Calculated properties

At the SOGGA11 level, RhMn [Pm-3m] shows a mean atomic volume of 14.3 Å³/atom. When it is measured, the volume is 14.10 Å³/atom (diffraction). According to DFT (r2SCAN), TiTaNbAl [F-43m] has a mean atomic volume of 17.1 Å³/atom. According to DFT (PBEsol), L10 MgIn has a mean atomic volume of 22.5 Å³/atom. In experiments on it, the volume is 23.03 Å³/atom (diffraction). At the DFT (LDA) level, Cu2ZnSnSe4 [I-42m] (+1% biaxial strain in the (110) plane) shows a mean atomic volume of 22.3 Å³/atom. Experimentally, unstrained Cu2ZnSnSe4 (I-42m) has a volume of 22.93 Å³/atom (diffraction). At the rVV10 level, PtAlF6 [C2/m] shows a mean atomic volume of 12.6 Å³/atom. At the PET-MAD-S 1.6 (machine-learned potential) level, VPd2 [Immm] (-1.6% axial strain in the [001] direction) shows a mean atomic volume of 14.0 Å³/atom. Experimentally, unstrained VPd2 (Immm) has a volume of 14.18 Å³/atom (diffraction). According to SevenNet-l3i5 (machine-learned potential), CrRh2Sn [I4/mmm] has a mean atomic volume of 15.4 Å³/atom. At the GFN1-xTB (tight binding) level, SiGe4C [P3m1] (+2.25% axial strain in the [1-100] direction) shows a mean atomic volume of 20.4 Å³/atom. According to hybrid DFT (HSE06), LaTaGe [P4/nmm] has a mean atomic volume of 23.4 Å³/atom. At the r2SCAN+rVV10+SOC level, ordered Cd0.6Mg0.4S0.2Se0.8 [R3m] shows a mean atomic volume of 26.7 Å³/atom. At the DFT (LDA) level, CaMg2Sb2 [P-3m1] (P = 8 GPa) shows a mean atomic volume of 23.4 Å³/atom. Experiment gives CaMg2Sb2 (P-3m1) at ambient pressure a volume of 28.51 Å³/atom (diffraction). According to DFT (PBEsol), SrRhSn [P4/nmm] (+3% axial strain in the [110] direction) has a mean atomic volume of 25.3 Å³/atom. At the DFT (r2SCAN) level, SnTi3CGe3 [P3m1] shows a mean atomic volume of 18.6 Å³/atom. According to DFT (r2SCAN), Sr2CdBi2 [Cmc21] has a mean atomic volume of 35.7 Å³/atom. At the PET-OMAD-S (machine-learned potential) level, K2PbHfTe4 [P2/m] shows a mean atomic volume of 34.0 Å³/atom. According to DFT (r2SCAN), WO3 [Pbcm] (-0.75% axial strain in the [100] direction) has a mean atomic volume of 13.9 Å³/atom. Experimentally, unstrained WO3 (P21/c) has a volume of 13.24 Å³/atom (diffraction). According to DFT (r2SCAN), ZrRh2Li [P4/mmm] has a mean atomic volume of 14.9 Å³/atom. At the r2SCAN0 level, In2CH2 [P-3m1] shows a mean atomic volume of 17.1 Å³/atom. According to DFT (r2SCAN), BaZn2AgGa [I4mm] has a mean atomic volume of 22.6 Å³/atom. According to DFT (r2SCAN), Ba2LaTaO6 [R-3] has a mean atomic volume of 16.2 Å³/atom. According to bond-order (force field), hexagonal CdSe (biaxial ε∥ = -1%, (10-10) plane) has a mean atomic volume of 27.3 Å³/atom. When unstrained CdSe (P63mc) is measured, the volume is 28.05 Å³/atom (diffraction). At the r2SCAN+rVV10 level, 2H-SnS2 [P-3m1] (-0.8% uniaxial strain along [11-20]) shows a mean atomic volume of 23.0 Å³/atom. At the SG4 level, Mg2ScSn [P4/mmm] (biaxial ε∥ = +1.2%, (001) plane) shows a mean atomic volume of 21.7 Å³/atom. According to WC, rutile SnO2 has a mean atomic volume of 12.1 Å³/atom. When it is measured, the volume is 11.91 Å³/atom (diffraction). At the HSE06+D3 level, ZnCd3At8 [P-3m1] shows a mean atomic volume of 38.8 Å³/atom. At the DFT (r2SCAN) level, ordered BeS0.5Se0.5 [I-42d] (P = 10 GPa) shows a mean atomic volume of 14.4 Å³/atom. According to DFT (PBEsol), ordered Ga0.25Al0.75N [P-43m] (biaxial ε∥ = -0.75%, (001) plane) has a mean atomic volume of 10.6 Å³/atom. At the hybrid DFT (HSE06) level, HfCr2N [P4/nmm] shows a mean atomic volume of 11.7 Å³/atom. At the DFT (r2SCAN) level, Cs2Na2HgAs2 [R-3m] shows a mean atomic volume of 38.4 Å³/atom. According to DFT (r2SCAN), Pd2Si3 [P63/mmc] has a mean atomic volume of 15.7 Å³/atom. According to DFT (PBEsol), Pb2AlTaO6 [P4/mmm] has a mean atomic volume of 12.2 Å³/atom. According to DFT (PBEsol), CaAgCl3 [P-31m] has a mean atomic volume of 25.6 Å³/atom.